Computed values

Task: estimate the PBE result for Sn2CSe6 [C222].
Answer: V/N 36.1 Å³/atom

Q: What does Stillinger-Weber (force field) give for HgZn3S2Te2 [P3m1] (-1% biaxial strain in the (0001) plane)?
A: The V/N is 24.9 Å³/atom.

Q: What does SevenNet-l3i5 (machine-learned potential) give for FeNiB2 [Pmc2_1] (-2.25% uniaxial deformation along [100])?
A: The V/N is 8.1 Å³/atom.

Q: What does AM05 give for SrGaNO2 [P4/mmm]?
A: The V/N is 12.4 Å³/atom.

Task: estimate the SCAN result for SiSH2 [P4/mmm].
Answer: V/N 12.1 Å³/atom

Task: estimate the PBE+D3(BJ) result for BaB6 [Pm-3m] (under biaxial strain of -2.4% in the (110) plane).
Answer: V/N 10.6 Å³/atom
When unstrained BaB6 (Pm-3m) is measured, the volume is 11.11 Å³/atom (diffraction).

Q: What does PBEsol give for Sr2ZrOsO6 [P4/mmm]?
A: The V/N is 13.0 Å³/atom.

Q: What does PBE give for YAlN2 [P4/mmm]?
A: The V/N is 12.2 Å³/atom.

Q: What does PBE give for In5AlSbPAs4 [Pm]?
A: The V/N is 29.0 Å³/atom.

Q: What does PET-OMAD-S (machine-learned potential) give for hcp Cd (under biaxial strain of -1.5% in the (0001) plane)?
A: The V/N is 20.9 Å³/atom.
Experiment gives unstrained Cd (P63/mmc) a volume of 21.59 Å³/atom (diffraction).

Task: estimate the PBE+D3(BJ) result for Hf2ZrS2Se4 [Cm] (at 4 GPa).
Answer: V/N 21.5 Å³/atom

Task: estimate the LDA result for ordered Hg0.5Zn0.5S [P6_3mc].
Answer: V/N 21.5 Å³/atom

Q: What does PBEsol give for Nb3WO8 [Cmmm] (remark: doubtful: the cell isn't fully relaxed)?
A: The V/N is 11.5 Å³/atom.

Q: What does PET-OMAD-S (machine-learned potential) give for HfWO4 [P21]?
A: The V/N is 10.8 Å³/atom.

Q: What does MACE-MPA-0 (machine-learned potential) give for Ti2N2O [Cmc2_1]?
A: The V/N is 16.9 Å³/atom.

Q: What does SevenNet-0 (machine-learned potential) give for Co2Ni2GeSi3 [Pm]?
A: The V/N is 12.3 Å³/atom.

Q: What does PBE+D3(BJ) give for W2Se3S [Cm] (-1.5% biaxial strain in the (100) plane)?
A: The V/N is 18.9 Å³/atom.

Task: estimate the PBEsol result for Zr6FeTe2 [P-62m].
Answer: V/N 20.4 Å³/atom

Q: What does PBEsol give for ordered InP0.5As0.5 [P-4m2] (+4.5% uniaxial deformation along [001])?
A: The V/N is 27.2 Å³/atom.

Task: estimate the PET-OMat-S (machine-learned potential) result for K3GaS3 [P2_1/c].
Answer: V/N 29.1 Å³/atom

Task: estimate the GFN1-xTB (tight binding) result for NbW3S8 [Imm2] (-3% biaxial strain in the (010) plane).
Answer: V/N 16.0 Å³/atom

Task: estimate the SevenNet-0 (machine-learned potential) result for Ti3Co3Ge2Si [P-6] (under biaxial strain of -2% in the (0001) plane).
Answer: V/N 13.3 Å³/atom

Task: estimate the PBEsol result for Zn2InGaO5 [P6_3/mmc] (under biaxial strain of -1.5% in the (0001) plane).
Answer: V/N 11.6 Å³/atom

Task: estimate the r2SCAN+D3(BJ) result for Sb4S3Se3 [P21/m] (+1% biaxial strain in the (001) plane).
Answer: V/N 26.4 Å³/atom